How well do first-principles methods describe C6H8CuN10O2 (P21/c)?

### Volume
| source | value | notes |
|---|---|---|
| r2SCAN+rVV10 | 9.11 Å³/atom | calculated |
| expt. | 9.53 Å³/atom | 293 K, diffraction |